{"compound": "AgO₃Ta", "space_group": "R3̄c", "method": "SevenNet-l3i5+D3(BJ) (machine-learned potential)", "V/N [Å³/atom]": 12.3, "observed": "AgO3Ta (R3c): volume = 12.10 Å³/atom (diffraction)"}
{"compound": "Ag₅Y", "space_group": "F4̄3m", "method": "HSE06", "V/N [Å³/atom]": 19.9}
{"compound": "MgSb₂Sr₂", "space_group": "Cmc2₁", "system": "uniaxially strained by -0.8% along [001]", "method": "PBEsol", "V/N [Å³/atom]": 32.9}
{"compound": "CoRh", "space_group": "Amm2", "method": "MACE-MPA-0 (machine-learned potential)", "V/N [Å³/atom]": 12.8}
{"compound": "Ir₅Mo", "space_group": "Cmmm", "system": "under 4 GPa pressure", "method": "PBEsol", "V/N [Å³/atom]": 14.0}
{"compound": "Rh₂Ta", "space_group": "Cmmm", "system": "(001)-plane biaxial strain: -1.6%", "method": "PET-OMAD-S (machine-learned potential)", "V/N [Å³/atom]": 14.4}
{"compound": "NbZr3C2N2", "space_group": "Cmmm", "method": "optB88-vdW", "V/N [Å³/atom]": 12.1}
{"compound": "ordered In₀.₈Al₀.₂P₀.₂As₀.₈", "space_group": "Imm2", "method": "PBEsol", "V/N [Å³/atom]": 26.4}